First-principles data

## tetragonal Fe3GaAl2 (space group P4/mmm)
PBEsol+SOC results
largest local spin magnetic moment μ_spin: 0.720 μ_B
magnitude of the largest atomic orbital magnetic moment: 0.041 μ_B

## rhombohedral NbSnPtSe6 (space group R3)
HISS+SOC results
near-Fermi-level density of states (DOS, window half-width ≈ 0.2 eV): 0.274 states/eV per atom

## trigonal Na2PbMnP2O8 (space group P-3m1)
DFT-HSE06 results
cell volume per atom: 12.4 A^3/atom

## WTaTe4 (space group Cmm2)
r2SCAN+rVV10 results
theoretical density: 8.971 g cm⁻³
avg. NN distance rNN: 2.740 angstrom
cell length a: 3.637 angstrom
cell parameter along the b axis: 14.27 angstrom
unit-cell parameter c: 6.242 angstrom
mean bond length between the Ta site and its 6 nearest neighbours: 2.785 angstrom

## ZnGa3 (space group P4/mmm), +1.5% uniaxial strain along [110], other dimensions held
rMGGAC results
remark: doubtful: the run may have ended in a false, metastable or unconverged electronic or spin state
near-Fermi-level density of states (DOS, window half-width ≈ 0.2 eV): 0.373 states/eV per atom
average band velocity magnitude at EF: 12.53 10⁵ m/s

## tetragonal Ba2UCuO6 (space group I4/mmm)
DFT-r2SCAN results
largest local spin magnetic moment μ_spin: 0.647 μ_B

## tetragonal ordered KO4I0.5Br0.5 (space group I-4m2)
DD-r2SCANH results
calculated Eg (direct): 6.987 eV

## MgHgGe2P4 (space group I-4)
DFT-r2SCAN results
electron band mass: 0.13 m_0

## orthorhombic Sc2AlN3 (space group Cmc21)
PET-OMAD-S (machine-learned potential) results
cell volume per atom: 12.1 A^3/atom

## trigonal ordered VReS1.5Te2.5 (space group P3m1)
rVV10 results
cell volume per atom: 23.1 A^3/atom

## orthorhombic GeCl2F2 (space group Fdd2)
G0W0+BSE results
exciton binding energy (lowest direct state): 2.636 eV
optical gap (lowest bright exciton): 6.748 eV
refractive index n at 589 nm with electron-hole interaction: 1.527

## ZrNiPdSi2 (space group I-4m2)
DFT-r2SCAN results
formation enthalpy: -0.80 eV/atom

## GaAlBAs3 (space group Cm), on the lattice of GaAlBP3
DFT-HSE06 results
calculated band gap Eg: 1.16 eV

## hexagonal CaCuAs (space group P-62m)
PET-MAD-S 1.6 (machine-learned potential) results
bulk elastic modulus: 64 GPa

## tetragonal Sc4Pd5In (space group P4/mmm)
DFT-PBEsol results
cell volume per atom: 17.4 A^3/atom

## MoWCo3 (space group Cc)
PET-OMat-S (machine-learned potential) results
VRH shear modulus G: 72.85 GPa
Hill Young's modulus EH: 199.4 GPa
VRH Poisson's ratio: 0.368
longitudinal acoustic velocity (polycrystalline average): 5.385 km/s
polycrystalline transverse sound velocity: 2.457 km/s
Debye temperature from elastic constants: 354.7 K

## orthorhombic ordered Cd0.5Hg0.5S (space group Pna21), +1.5% biaxial strain in the (001) plane
r2SCAN+SOC results
direction-averaged hole mass mh (harmonic mean): 0.306 m_0

## tetragonal HfCoPdIn (space group P4/nmm)
BEEF-vdW results
remark: doubtful
near-Fermi-level density of states (DOS, window half-width ≈ 0.4 eV): 0.570 states/eV per atom
spin polarization around the Fermi energy: 4.80 %
largest local spin magnetic moment μ_spin: 0.782 μ_B

## rhombohedral Cd2InSbO6 (space group R3), +1.5% uniaxial strain along [0001]
sX-LDA results
calculated band gap Eg: 2.19 eV

## tetragonal Ru6AlSi (space group P4/mmm)
PBEsol+SOC results
near-Fermi-level density of states (DOS, window half-width ≈ 0.2 eV): 1.577 states/eV per atom

## Cd5Hg3Se6Te2 (space group R3m)
r2SCAN+D3(BJ) results
formation enthalpy: -0.49 eV/atom

## rhombohedral MgSnO3 (space group R32)
DFT-r2SCAN results
calculated Eg (direct): 3.068 eV

## orthorhombic Be2CuScTe4 (space group Ama2)
DFT-HSE06 results
energy relative to the I-42m ordering: 8.978 meV atom⁻¹

## orthorhombic C2H6IN (space group Pbca)
r2SCAN+D3(BJ) results
cell volume per atom: 12.3 A^3/atom

## rhombohedral Pb4SnS2Se3 (space group R-3m)
PET-OMat-S (machine-learned potential) results
remark: without LO-TO splitting
ω_max(Γ): 212 cm⁻¹

## FeCoPI, nanosheet, +2% biaxial strain in its plane
DFT-r2SCAN results
remark: doubtful
minimum first-shell distance around I: 2.475 angstrom
distance from iodine to the furthest atom in its first coordination sphere: 2.485 angstrom

## orthorhombic CrIn2Se2S2 (space group Imma), no spin
DFT-HSE06 results
remark: doubtful: it includes the strain energy of another functional's geometry
energy difference ΔE relative to the ferromagnetically initialised solution: 2355 meV per Cr atom

## monoclinic Pt2Ni3B2 (space group C2/m), at 4.5 GPa
OFR2 results
cell volume per atom: 10.2 A^3/atom

## monoclinic C12H28NiP2Se4 (space group P21/c), at 6 GPa
rVV10 results
cell volume per atom: 8.4 A^3/atom
experimental value: C12H28NiP2Se4 (P21/c) at ambient pressure: volume = 10.85 Å³/atom (100 K, diffraction)

## orthorhombic Ag2SnS2Te (space group Imm2)
DFT-HSE06 results
cell volume per atom: 27.6 A^3/atom

## Sr4N2FI (space group R-3m)
PET-MAD-S 1.6 (machine-learned potential) results
lowest optical-branch frequency at the BZ center (negative for an imaginary mode): 37.47 cm⁻¹

## NaFeAlH6 (space group P312), -0.75% biaxial strain in the (0001) plane
DFT-r2SCAN results
electron band mass: 1.08 m_0